Simulation summary

1. hexagonal chromium(I) hydride (space group P6_3/mmc, hexagonal): AM05 elastic stiffness c33 513 GPa, elastic stiffness c44 213 GPa, elastic stiffness c66 147 GPa
2. δ-titanium(II) hydride (space group Fm-3m, cubic): revPBE mean atomic volume 7 Å^3/atom [experimental value: volume = 7.42 Å³/atom (diffraction)]
3. tantalum(III) chloride (space group C2/m, monoclinic): B3LYP (remark: it relaxed far from the starting structure) formation enthalpy -1.4 eV atom⁻¹ [experimental value: TaCl3 (phase not stated): formation enthalpy = -540 kJ/mol, or -1.4 eV/atom]
4. epsilon-tellurium(IV) iodide: revPBE+D3 computed direct gap E_g^dir 1.46 eV
5. EuVO4 (space group I41/amd): PBEsol mean atomic volume 14 Å^3/atom
6. lawrencite (iron dichloride): B3LYP spin contribution to the Fe magnetic moment 3.58 μ_B [experimental value: ordered moment = 4.4 μB (hexagonal, for Fe, neutron diffraction)]
7. cubic cobaltous oxide (space group Fm-3m, cubic): HSE06 mean atomic volume 10 Å^3/atom [experimental value: volume = 9.71 Å³/atom (diffraction)]
8. delafossite LaCuO2 (space group R-3m): BEEF-vdW mean atomic volume 19 Å^3/atom [experimental value: volume = 18.10 Å³/atom (diffraction)]
9. K2SiO3 (space group P21/c): PBE0 (remark: it relaxed far from the starting structure) formation enthalpy -2.4 eV atom⁻¹ [experimental value: K2SiO3 (orthorhombic): formation enthalpy = -1542 kJ/mol]
10. cubic tricobalt tetraoxide: vdW-DF-cx (remark: without LO-TO splitting) ω_max(Γ) 639 cm⁻¹ [experimental value: highest zone-centre phonon = 688 cm⁻¹ (cubic spinel, powder, Raman spectroscopy)]
11. HgCl2 (space group Pnma): HSE06 formation enthalpy -0.7 eV atom⁻¹ [experimental value: formation enthalpy = -55 kcal/mol, or -0.795 eV/atom (HgCl2 type, 298 K)]
12. perovskite neodymium gallium oxide: r2SCAN highest zone-center phonon frequency with LO-TO splitting 695 cm⁻¹
13. γ′-trinickel aluminide: HSE06 elastic stiffness c33 242 GPa, elastic stiffness c44 140 GPa, elastic stiffness c66 140 GPa [experimental value: C44 = 125 GPa (L1_2, single crystal, 298 K)]
14. Mn2BiO5 (space group Pbam, orthorhombic): vdW-DF3-opt2 bulk modulus K 152 GPa [experimental value: bulk modulus = 138 GPa (synchrotron powder XRD in diamond anvil cell)]
15. cubic CaZrO3 (space group Pm-3m): BLYP mean atomic volume 14 Å^3/atom [experimental value: volume = 12.99 Å³/atom (diffraction)]
16. inverse spinel magnesium ferrite (space group Imma, orthorhombic), on the r2SCAN+U structure: r2SCAN+U with independent particles and HSE06's gap, at 589 nm refractive index 2.20, birefringence magnitude 0.0558 [experimental value: MgFe2O4 (spinel, Fd-3m): refractive index = 2.35 (at 589 nm)]
17. InSb2S4Cl (space group C2/m, monoclinic), on the r2SCAN+rVV10 structure: G0W0@r2SCAN, plus r2SCAN's shift by spin-orbit coupling computed band gap 2.3 eV [experimental value: band gap = 1.8 eV (UV-vis diffuse reflectance)]
18. AgYbGe (space group P-62m, hexagonal): optB88-vdW net spin moment 0.0 Bohr magnetons per atom
19. full-Heusler GaVMn2: AM05 cell parameter a 5.728 Å [experimental value: a = 5.905 Å (polycrystal, X-ray diffraction)]
20. α-germanium(II) telluride (space group R3m, rhombohedral): SCAN cell parameter a 4.180 Å, unit cell dimension c 10.534 Å [experimental value: a = 4.16, c = 10.677 Å (powder XRD)]
21. B3 magnesium monosulfide: PBEsol mean atomic volume 23 Å^3/atom [experimental value: MgS (Fm-3m): volume = 17.61 Å³/atom (diffraction)]
22. Ba4Ge3S9Cl2 (space group P63): r2SCAN formation enthalpy -1.6 eV atom⁻¹
23. Na2SO3 (space group P-3): PBE formation enthalpy -1.7 eV atom⁻¹ [experimental value: formation enthalpy = -1100.8 kJ/mol, or -1.9015 eV/atom (298 K)]
24. A15 AuNb3: optB88-vdW net spin moment 0.0 Bohr magnetons per atom
25. PdCs2Se8 (space group I4_1/acd, tetragonal): optB86b-vdW computed direct gap E_g^dir 1.07 eV
26. L12-ordered Pt3Co: PBE+D3 spin contribution to the Co magnetic moment 1.95 μ_B, spin contribution to the Pt magnetic moment 0.32 μ_B [experimental value: ordered moment = 1.64 μB (L1_2 ordered, for Co, bulk, chemically ordered, polarized neutron scattering), ordered moment = 0.26 μB (L1_2 ordered, for Pt, bulk, chemically ordered, polarized neutron scattering)]
27. vacancy-ordered double perovskite cesium hexabromotellurate(IV) (space group Fm-3m, cubic), on the r2SCAN+rVV10 structure: G0W0@PBE computed direct gap E_g^dir 3.59 eV
28. alpha-samarium metal: revPBE+D3 mean atomic volume 32 Å^3/atom [experimental value: volume = 33.12 Å³/atom (diffraction)]
29. 2MC-Sb5O7I: LDA computed band gap 2.3 eV [experimental value: optical gap = 3.3 eV (2MC, single crystal, 298 K, optical absorption edge)]
30. trigonal dilithium hexafluorozirconate: PBE highest zone-center phonon frequency with LO-TO splitting 599 cm⁻¹
31. MnGeO3 (space group Pbca): revPBE (remark: in its own antiferromagnetic order) net spin moment 0.0 Bohr magnetons per atom
32. cubic spinel cadmium dichromium tetraoxide: optB88-vdW mean atomic volume 12 Å^3/atom [experimental value: volume = 11.34 Å³/atom (diffraction)]